First-principles data

α-BaZn2As2 [Pnma]; BLYP; volume 25.6 Å³ per atom; vs measured: volume = 23.19 Å³/atom (diffraction)
BaCuSeF [P4/nmm]; GGA-PBE; volume 20.9 Å³ per atom
rocksalt KBr [Fm-3m]; HSE; volume 36.7 Å³ per atom; vs measured: volume = 35.94 Å³/atom (diffraction)
willemite (Zn2SiO4); HSE; volume 12.6 Å³ per atom; vs measured: volume = 12.46 Å³/atom (diffraction)
K3SmAs2S8 [C2/c]; r²SCANh; volume 28.1 Å³ per atom; vs measured: volume = 27.49 Å³/atom (220 K, diffraction)
C15 ZrV2 [Fd-3m]; RPBE; volume 17.0 Å³ per atom; vs measured: volume = 17.09 Å³/atom (diffraction)
Ba2HgS5 [Pnma]; rVV10; volume 28.0 Å³ per atom; vs measured: volume = 27.67 Å³/atom (293 K, diffraction)
K3Cr2P3S12 [P21/c]; AM05 (remark: it relaxed far from the starting structure); volume 28.6 Å³ per atom; vs measured: volume = 26.15 Å³/atom (diffraction)
cubic Laves phase LaRh2; PET-OMATPES (a learned potential that was trained on r²SCAN), at its own relaxed structure and not DFT's; volume 18.7 Å³ per atom; vs measured: volume = 18.49 Å³/atom (diffraction)
GdIr2 [Fd-3m]; B3LYP; volume 18.7 Å³ per atom; vs measured: volume = 17.93 Å³/atom (diffraction)
chalcopyrite CuAlSe2; revTPSS; volume 21.6 Å³ per atom; vs measured: volume = 21.54 Å³/atom (diffraction)
ZnTe [F-43m]; r²SCAN+rVV10; volume 28.1 Å³ per atom; vs measured: volume = 28.08 Å³/atom (diffraction)
trigonal SrGe2; SCAN; volume 25.0 Å³ per atom; vs measured: volume = 25.11 Å³/atom (diffraction)
YAB (YAl3(BO3)4) [R32]; vdW-DF-cx; volume 9.1 Å³ per atom; vs measured: volume = 9.02 Å³/atom (diffraction)
Cs2HgCl4 [Pnma]; r²SCAN0; volume 36.6 Å³ per atom; vs measured: volume = 35.76 Å³/atom (295 K, diffraction)
YSi2 [P6/mmm]; r²SCAN; volume 19.1 Å³ per atom; vs measured: volume = 17.53 Å³/atom (diffraction)
In4(P2S6)3 [P2_1/c]; RPBE (remark: it relaxed far from the starting structure); volume 30.4 Å³ per atom; vs measured: volume = 22.39 Å³/atom (diffraction)
Lu [P6_3/mmc]; PBE+D3; volume 27.8 Å³ per atom; vs measured: volume = 29.69 Å³/atom (diffraction)
tolbachite (CuCl2) [C2/m]; MS2; volume 23.8 Å³ per atom; vs measured: volume = 21.92 Å³/atom (diffraction)
OsO2 [P42/mnm]; B3LYP; volume 11.1 Å³ per atom; vs measured: volume = 10.75 Å³/atom (diffraction)
orthorhombic BiTaO4; revTPSS; volume 13.9 Å³ per atom; vs measured: volume = 13.72 Å³/atom (diffraction)
orthorhombic GeS2 [Fdd2]; PET-OMATPES (a learned potential that was trained on r²SCAN), at its own relaxed structure and not DFT's; volume 26.6 Å³ per atom; vs measured: volume = 24.82 Å³/atom (diffraction)
AsI3 [R-3]; r²SCAN+D3; volume 38.9 Å³ per atom; vs measured: volume = 40.19 Å³/atom (diffraction)
CdI2-type HfTe2; r²SCAN; volume 32.4 Å³ per atom
gurimite (Ba3V2O8); PBE0; volume 15.9 Å³ per atom; vs measured: volume = 15.70 Å³/atom (diffraction)
CaSnSiO5 [C2/c]; revPBE; volume 13.0 Å³ per atom; vs measured: volume = 12.16 Å³/atom (diffraction)
KAg2PS4 [I-42m]; PBE+D3; volume 21.9 Å³ per atom; vs measured: volume = 22.56 Å³/atom (diffraction)
Na3Sn2ClF6 [R-3c]; r²SCAN0; volume 16.8 Å³ per atom
Ni2NbAl [Fm-3m]; r²SCAN; volume 13.1 Å³ per atom
AlSb [F-43m]; vdW-DF2; volume 32.0 Å³ per atom; vs measured: volume = 28.86 Å³/atom (diffraction)
BaB6 [Pm-3m]; r²SCANh; volume 11.1 Å³ per atom; vs measured: volume = 11.11 Å³/atom (diffraction)
NaLuS2 [R-3m]; GGA-PBE; volume 22.1 Å³ per atom; vs measured: volume = 21.49 Å³/atom (293 K, diffraction)